Simulation summary

- SrTiSb (strontium titanium antimonide) (I4/mmm, tetragonal), ε_biax = +1% in the (110) plane: PBEsol (remark: without LO-TO splitting) highest zone-center phonon frequency 222 cm-1
- Cd3 Se4 Te1 Zn2 (Cm, monoclinic), pressurized to 2 GPa: PET-MAD-S 1.6 (machine-learned potential) (remark: without LO-TO splitting) highest zone-center phonon frequency 226 cm-1
- As1 Ca2 Cs2 P1 (P4mm, tetragonal): PET-OMAD-S (machine-learned potential) (remark: without LO-TO splitting) highest zone-center phonon frequency 236 cm-1
- B3 beryllium selenide, ε_biax = -1.5% in the (001) plane: r2SCAN (remark: without LO-TO splitting) highest zone-center phonon frequency 506 cm-1; vs experiment: BeSe (F-43m): highest zone-centre phonon 501 cm⁻¹ (film, Raman scattering)
- EuGe2-type barium disilicide, pressurized to 1 GPa: r2SCAN (remark: without LO-TO splitting) highest zone-center phonon frequency 415 cm-1; vs experiment: BaSi2 (orthorhombic, Pnma): highest zone-centre phonon 486 cm⁻¹ (film, Raman microscopy)
- B20 PtAl (P213), +3.6% uniaxial strain along [111], other dimensions held: r2SCAN (remark: without LO-TO splitting) highest zone-center phonon frequency 320 cm-1
- Hf2Ru (P4/mmm), on the lattice of Ta2Ru: r2SCAN (remark: without LO-TO splitting) highest zone-center phonon frequency 243 cm-1
- chalcopyrite copper aluminum disulfide, ε_biax = -1.5% in the (110) plane: r2SCAN (remark: without LO-TO splitting) highest zone-center phonon frequency 453 cm-1; vs experiment: unstrained CuAlS2 (I-42d): highest zone-centre phonon 446 cm⁻¹ (single crystal, 300 K, Raman scattering)
- Au9InSb2 (P-3m1): r2SCAN (remark: without LO-TO splitting) highest zone-center phonon frequency 141 cm-1
- intermetallic Co7Al (Fm-3m, cubic), uniaxially strained by -0.75% along [001]: PET-OMat-S (machine-learned potential) (remark: without LO-TO splitting) highest zone-center phonon frequency 366 cm-1
- Al2 As2 Ga1 P1 (I-4m2, tetragonal): LDA (remark: without LO-TO splitting) highest zone-center phonon frequency 420 cm-1
- As1 Ga1 In1 P1 (P3m1, trigonal), ε_biax = -0.8% in the (10-10) plane: PBEsol (remark: without LO-TO splitting) highest zone-center phonon frequency 359 cm-1
- As3 In7 N3 Sb1 (Imm2, orthorhombic): PBEsol (remark: without LO-TO splitting) highest zone-center phonon frequency 478 cm-1
- Al3 Ga4 P3 Sb4 (R3m, rhombohedral), shear strain of +4.5% between the [0001] and [1-100] directions: SevenNet-l3i5 (machine-learned potential) (remark: without LO-TO splitting) highest zone-center phonon frequency 390 cm-1
- PbCdSnS3 (lead cadmium tin sulfide) (P3m1, trigonal), (0001) in-plane biaxial strain of +1.5%, no out-of-plane cell relaxation: SevenNet-0 (machine-learned potential) (remark: without LO-TO splitting) highest zone-center phonon frequency 235 cm-1
- delafossite AgInO2 (R-3m), +2% uniaxial strain along [11-20], other dimensions held: MACE-MPA-0 (machine-learned potential) (remark: without LO-TO splitting) highest zone-center phonon frequency 509 cm-1; vs experiment: unstrained AgInO2 (3-layer polytype, R-3m): highest zone-centre phonon 614 cm⁻¹ (powder, Raman)
- Pd2CuSn (I4/mmm): PBEsol (remark: without LO-TO splitting) highest zone-center phonon frequency 199 cm-1
- TaB (Cmcm), +1.6% biaxial strain in the (001) plane: r2SCAN (remark: without LO-TO splitting) highest zone-center phonon frequency 637 cm-1
- TaCrN (tantalum chromium nitride) (P4/nmm, tetragonal), at the lattice parameters of ZrCrN: HISS (remark: without LO-TO splitting) highest zone-center phonon frequency 575 cm-1
- wurtzite indium antimonide, uniaxially strained by +1.5% along [0001]: r2SCAN (remark: without LO-TO splitting) highest zone-center phonon frequency 174 cm-1; vs experiment: unstrained InSb (zinc blende, F-43m): highest zone-centre phonon 180 cm⁻¹ (Raman spectroscopy)
- KNaBaSn (F-43m): PBEsol (remark: without LO-TO splitting) highest zone-center phonon frequency 136 cm-1
- LaCuO3 (R-3c), -1% biaxial strain in the (10-10) plane: PET-OMAD-S (machine-learned potential) (remark: without LO-TO splitting) highest zone-center phonon frequency 542 cm-1
- MgBi2Te4 (magnesium bismuth telluride) (R-3m, rhombohedral), shear strain of +2.4% between the [0001] and [1-100] directions: HSE06+D3(BJ) (remark: without LO-TO splitting) highest zone-center phonon frequency 234 cm-1
- intermetallic La2PtCu (Amm2, orthorhombic), (100) in-plane biaxial strain of -3.6%, no out-of-plane cell relaxation: MACE-MPA-0 (machine-learned potential) (remark: without LO-TO splitting) highest zone-center phonon frequency 137 cm-1